## Fe₁₀ScSi₂ [C2/m]
r2SCAN meta-GGA results
largest atomic moment: 2.75 μB
magnetisation: 1.69 T
size of the spin polarisation at Fermi level: 22 %
lead of parallel spins over the best other order: 153 meV per magnetic atom

## Fe₅Ni₄ [I4/mmm]
r2SCAN meta-GGA results
largest atomic moment: 2.94 μB
magnetisation: 1.94 T
size of the spin polarisation at Fermi level: 67 %
lead of parallel spins over the best other order: 105 meV per magnetic atom

## Fe3Co4Al [Im-3m]
r2SCAN meta-GGA results
largest atomic moment: 3.05 μB
magnetisation: 1.90 T
size of the spin polarisation at Fermi level: 62 %
lead of parallel spins over the best other order: 205 meV per magnetic atom

## Gd6C3Cl5 [C2/m]
r2SCAN meta-GGA results
remark: the magnetic order is undecided
largest atomic moment: 7.01 μB
magnetisation: 0.00 T
size of the spin polarisation at Fermi level: 0.00 %
lead of parallel spins over the best other order: -2 meV per magnetic atom

## TiW [Fd3̄m]
r2SCAN meta-GGA results
largest atomic moment: 0.66 μB
magnetisation: 0.30 T
size of the spin polarisation at Fermi level: 23 %
lead of parallel spins over the best other order: 7 meV per magnetic atom

## Cl₄CsMnTl [P4/nmm]
r²SCAN+U results
largest atomic moment: 4.45 μB
magnetisation: 0.00 T
lead of parallel spins over the best other order: -28 meV per magnetic atom

## SrMgCr(PO4)2 [P-1]
r²SCAN+U results
largest atomic moment: 3.04 μB
magnetisation: 0.00 T
lead of parallel spins over the best other order: -50 meV per magnetic atom

## kagome-staircase nickel orthovanadate
r2SCAN meta-GGA results
remark: the magnetic order is undecided
largest atomic moment: 1.61 μB
magnetisation: 0.17 T
lead of parallel spins over the best other order: -2 meV per magnetic atom
observed: ordered moment = 2.4 μB (single crystal, for Ni, 0.1 K, single-crystal neutron diffraction)